Calculated properties

compound, space group, case, functional, remark, result, observed
In3Sn, Cm, "(010) surface, 11.0 Å film", PBEsol, -, workfunction 4.0 eV, -
orthorhombic Ni2Si (dinickel silicide), "Pnma, orthorhombic", -, MACE-MPA-0 (machine-learned potential), -, cell volume per atom 11 Å³/atom, volume = 10.92 Å³/atom (diffraction)
tetragonal NiW2, "I4/mmm, tetragonal", "(1 0 1) surface plane, 8.9 Å slab", PBEsol, -, surface energy γ 3.3 J/m^2, -
orthorhombic NbP2Ta, "Imm2, orthorhombic", biaxially strained by -2% in the (001) plane (tetragonal {001}), PBE, -, lattice constant a 3.265 Å; unit-cell parameter b 3.280 Å; cell length c 11.66 Å, -
2H delafossite copper aluminum oxide, -, "germanium at the aluminum position, on 1 of 8 sublattice sites", PBE, -, lattice constant a 2.900 Å; cell length c 11.55 Å; average distance from the impurity site to the 6 nearest atoms 1.979 Å; relative variation of the volume per atom 2.449 %, -
monoclinic BiSbSeTe2, "C2/m, monoclinic", "sheet, thickness 1 layer", PBE+D3(BJ), -, calculated E_gap 0.8 eV, -
hexagonal close-packed aluminum, -, "(11-20) surface plane, 7.1 Å slab", PBEsol, doubtful: it includes the strain energy of another functional's geometry, surface energy γ 1.2 J/m^2, Al (Fm-3m): mean surface energy = 0.98 J/m²
In4Sb3N, P-43m, -, PBEsol, -, formation energy 0.1 eV atom⁻¹, -
L11 CuNi, "R-3m, rhombohedral", -, PBE, -, net spin moment 0.1 μ_B/atom, -
AuCuSn2, P-3m1, -, PET-OMAD-S (machine-learned potential), -, formation energy -0.1 eV atom⁻¹, -
orthorhombic GeHfN4Si, "I2_12_12_1, orthorhombic", -, PBE, -, cell volume per atom 11 Å³/atom, -
trigonal CdGeN2 (cadmium germanium nitride), "P3m1, trigonal", "(11-20) surface plane, 6.6 Å slab", PBEsol, -, ionization potential 5.2 eV, -